[r2SCAN+rVV10] Mg₄Ag₂Cu (space group R3̄m, #166), Ca substitutional on Mg (Ca_{Mg}) (11-fold site), 1-in-16 replacement: substitution energy = 0.09 eV
[r2SCAN meta-GGA] TaWO4 (space group Cm): density of states within about 0.2 eV of the Fermi level = 0.330 states/eV per atom
[rVV10] BiSb3Te3 (space group C2/m), Se substituting for Te (next to 3 Bi and 3 Sb), 1 in 18: substitution energy = -0.24 eV
[optB88-vdW] Ba₃TaSn₂O₉ (space group P2/m, #10), neutral Ba vacancy defect (v_{Ba}) (site 1 of 2), 30-site supercell, all Δμ = 0 relative to the elemental phases (remark: doubtful: it includes the strain energy of another functional's geometry): formation energy = 4.03 eV
[DFT (PBEsol)] Sr₂Ca₆Si₃Ge (space group Pm, #6): mean electron effective mass = 0.19 electron masses
[DFT (PBEsol)] Y₇Ni₂TeSe (space group Imm2, #44): density of states within about 0.4 eV of the Fermi level = 0.919 states/eV per atom, energy of mixing from Y7Ni2Te2 and Y7Ni2Se2 in the Imm2 structure = 1.352 meV/atom
[r2SCAN meta-GGA] Cr₂Pd₉Sb (space group P4/mmm, #123), neutral Pd vacancy defect (v_{Pd}) (site 2 of 4), 24-atom host supercell: density of states within about 0.4 eV of the Fermi level = 0.848 states/eV per atom, spin polarisation near the Fermi level = 42.76 %, net spin moment of the cell = 13.61 μB, largest spin moment on one atom = 3.549 μB
[OFR2] Mg₅PtZn₄ (space group P4/mmm, #123), neutral Pt on the Zn site (Pt_{Zn}) (8-fold site), 40-site supercell, all Δμ = 0 relative to the elemental phases (remark: doubtful: it includes the strain energy of another functional's geometry): formation energy = -1.73 eV
[HSE06 hybrid DFT] ScPt2In (space group Fm-3m), (110) surface, 6.9 Å film: work function = 4.30 eV
[r2SCAN+SOC] RuRh₂Pt (space group I4/mmm, #139), (100) facet, 9.5-Å-thick slab (remark: doubtful: it includes the strain energy of another functional's geometry): surface energy = 2.72 J/m²
[DFT (PBEsol)] In3GaAs2Sb2 (space group Amm2): shear modulus (Hill average) = 24.55 GPa, Young's modulus (Hill average) = 63.31 GPa, Poisson's ratio (Hill average) = 0.289, Vickers hardness (empirical estimate) = 3.707 GPa, longitudinal speed of sound in a polycrystal = 3.844 km/s, transverse speed of sound in a polycrystal = 2.093 km/s
[DFT (PBEsol)] MnCo2Ga3 (space group P4/mmm): elastic constant C13 = 153.6 GPa, elastic constant C33 = 190.7 GPa, elastic constant C44 = 120.1 GPa, largest spin moment on one atom = 2.348 μB, Poisson's ratio (Hill average) = 0.305, longitudinal speed of sound in a polycrystal = 5.616 km/s
[PBE0] CdHgSnSiP₄ (space group Ama2, #40) (remark: doubtful: it includes the strain energy of another functional's geometry): energy of mixing from Hg2SnSiP4 and Cd2SnSiP4 in the Ama2 structure = -2.368 meV/atom
[HISS] Sr₂LaAg₆ (space group P6/mmm, #191), (101̄0) facet, 7.1-Å-thick slab: calculated band gap = 0.00 eV
[r2SCAN meta-GGA] HfPdSi (space group Pnma, #62): volume = 16.0 Å³ per atom [measured: volume 16.05 Å³/atom (diffraction)]
[r2SCAN meta-GGA] CsCl-type uranium arsenide, neutral As vacancy defect (v_{As}), 32-atom host supercell: density of states within about 0.4 eV of the Fermi level = 1.078 states/eV per atom, spin polarisation near the Fermi level = 90.96 %, net spin moment of the cell = 50.7 μB, largest spin moment on one atom = 2.717 μB
[DFT (PBEsol)] Ag₂Zn₃Ga₂ (space group C2/m, #12), (100) facet, 4.3-Å-thick slab: surface energy = 0.97 J/m²
[r2SCAN meta-GGA] zirconium monosulfide (space group P4/nmm, #129), (100) facet, 12.5-Å-thick slab: work function = 3.21 eV
[r2SCAN+rVV10] Mn₂CoIn (space group F4̄3m, #216), Ni substitutional on Co (Ni_{Co}), 1-in-8 replacement (remark: doubtful): substitution energy = -0.10 eV
[DFT (PBEsol)] Co4CuNi3P4 (space group I-42m): formation energy = -0.49 eV per atom
[r2SCAN meta-GGA] RhCu₂Al₃ (space group P4/mmm, #123), (110) facet, 10.7-Å-thick slab: density of states within about 0.2 eV of the Fermi level = 0.321 states/eV per atom
[PET-MAD-S 1.6 (machine-learned potential)] SrHN (space group Pnma, #62): formation energy = -0.82 eV per atom
[DFT (PBEsol)] Ir₂CoPt (space group P4mm, #99), Rh substitutional on Co (Rh_{Co}), 1-in-8 replacement: density of states within about 0.4 eV of the Fermi level = 1.183 states/eV per atom, spin polarisation near the Fermi level = -11.09 %, net spin moment of the cell = 10.34 μB, largest spin moment on one atom = 1.502 μB
[PET-OMat-S (machine-learned potential)] YFeGe₂ (space group R3̄m, #166), neutral Ge on the Fe site (Ge_{Fe}), 32-site supercell, all Δμ = 0 relative to the elemental phases (remark: not the ground state): formation energy = 0.69 eV